DFT results

lithium fluoride in #225, +1.5% axial strain in the [001] direction
functional: PBEsol
remark: without LO-TO splitting
highest Γ-point phonon frequency: 315 cm^-1
lab value: unstrained LiF (Fm-3m): highest zone-centre phonon = 305.2 cm⁻¹

Na3As-type sodium phosphide, (0001) biaxial strain, ε = +2%
functional: r²SCAN
remark: without LO-TO splitting
highest Γ-point phonon frequency: 231 cm^-1

Sc2AlN3 in #71
functional: PBEsol
remark: without LO-TO splitting
highest Γ-point phonon frequency: 624 cm^-1

Si2As2O in #36
functional: PBEsol
remark: without LO-TO splitting
highest Γ-point phonon frequency: 854 cm^-1

MgZnO2 in #166, +0.8% axial strain in the [1-100] direction
functional: PBEsol
remark: without LO-TO splitting
highest Γ-point phonon frequency: 532 cm^-1

CaBe2As2 in #164
functional: PET-OMAD-S (machine-learned potential)
remark: without LO-TO splitting
highest Γ-point phonon frequency: 465 cm^-1

CaCo2Ge2 in I4/mmm
functional: PBEsol
remark: without LO-TO splitting
highest Γ-point phonon frequency: 308 cm^-1

Sr2NI in R-3m
functional: PBEsol
remark: without LO-TO splitting
highest Γ-point phonon frequency: 351 cm^-1

WTaCSi in Pmm2
functional: PET-OMat-S (machine-learned potential)
remark: without LO-TO splitting
highest Γ-point phonon frequency: 588 cm^-1

NaTl-type LiGa, (001) biaxial strain, ε = -3%
functional: PBE
remark: without LO-TO splitting
highest Γ-point phonon frequency: 360 cm^-1

GaAlN2 in #156
functional: PBEsol
remark: without LO-TO splitting
highest Γ-point phonon frequency: 767 cm^-1

disilicon dinitride oxide in #36, +1% axial strain in the [010] direction
functional: PBEsol
remark: without LO-TO splitting
highest Γ-point phonon frequency: 1062 cm^-1

RbO3I in R3m
functional: PBEsol
remark: without LO-TO splitting
highest Γ-point phonon frequency: 703 cm^-1

fluorite-type strontium fluoride
functional: PET-OMat-S (machine-learned potential)
remark: without LO-TO splitting
highest Γ-point phonon frequency: 271 cm^-1
lab value: highest zone-centre phonon = 383 cm⁻¹ (fluorite, 300 K)

CaCu2Sb2 in #164
functional: PBEsol
remark: without LO-TO splitting
highest Γ-point phonon frequency: 208 cm^-1

CdCuSi in #194
functional: PBEsol
remark: without LO-TO splitting
highest Γ-point phonon frequency: 313 cm^-1

rock-salt sodium bromide
functional: PBE
remark: without LO-TO splitting
highest Γ-point phonon frequency: 123 cm^-1
lab value: NaBr (Fm-3m): highest zone-centre phonon = 135 cm⁻¹ (film, far-infrared transmission)

InSb in F-43m, on the lattice of GaSb
functional: vdW-DF-C09
remark: without LO-TO splitting
highest Γ-point phonon frequency: 225 cm^-1
lab value: unstrained InSb (zinc blende, F-43m): highest zone-centre phonon = 180 cm⁻¹ (Raman spectroscopy)

HfZrNb2N4 in P-6m2
functional: PET-MAD-S 1.6 (machine-learned potential)
remark: without LO-TO splitting
highest Γ-point phonon frequency: 665 cm^-1

GaAl2As3 in #156
functional: PBEsol
remark: without LO-TO splitting
highest Γ-point phonon frequency: 369 cm^-1

zinc-blende boron nitride, pressure: 5 GPa
functional: PBEsol
remark: without LO-TO splitting
highest Γ-point phonon frequency: 1063 cm^-1
lab value: BN (zinc blende, F-43m) at ambient pressure: highest zone-centre phonon = 1055 cm⁻¹ (UV Raman)

low cristobalite (silica), pressure: 6 GPa
functional: PBEsol
remark: without LO-TO splitting
highest Γ-point phonon frequency: 1132 cm^-1
lab value: SiO2 (P41212) at ambient pressure: highest zone-centre phonon = 1196 cm⁻¹ (powder, infrared spectroscopy)

Nb3Ir in Pm-3n
functional: PBEsol
remark: without LO-TO splitting
highest Γ-point phonon frequency: 295 cm^-1

HfMoC in P3m1
functional: PET-MAD-S 1.6 (machine-learned potential)
remark: without LO-TO splitting
highest Γ-point phonon frequency: 605 cm^-1

zinc-blende gallium arsenide in #216
functional: PBEsol
remark: without LO-TO splitting
highest Γ-point phonon frequency: 264 cm^-1
lab value: highest zone-centre phonon = 267.5 cm⁻¹ (zone-centre TO phonon)

Mg2Ni3B in R-3m
functional: r²SCAN
remark: without LO-TO splitting
highest Γ-point phonon frequency: 420 cm^-1

rock-salt hafnium carbide in #225
functional: PBE
remark: without LO-TO splitting
highest Γ-point phonon frequency: 426 cm^-1

BeZnSe2 in P3m1
functional: PET-MAD-S 1.6 (machine-learned potential)
remark: without LO-TO splitting
highest Γ-point phonon frequency: 511 cm^-1

tetragonal germanium disulfide in #122
functional: PBEsol
remark: without LO-TO splitting
highest Γ-point phonon frequency: 396 cm^-1

NaRhO2 in R-3m, on the lattice of CuRhO2
functional: PBEsol
remark: without LO-TO splitting
highest Γ-point phonon frequency: 770 cm^-1

SnSi3 in #156
functional: PBEsol
remark: without LO-TO splitting
highest Γ-point phonon frequency: 466 cm^-1

zinc-blende beryllium selenide
functional: PBEsol
remark: without LO-TO splitting
highest Γ-point phonon frequency: 510 cm^-1
lab value: BeSe (F-43m): highest zone-centre phonon = 501 cm⁻¹ (film, Raman scattering)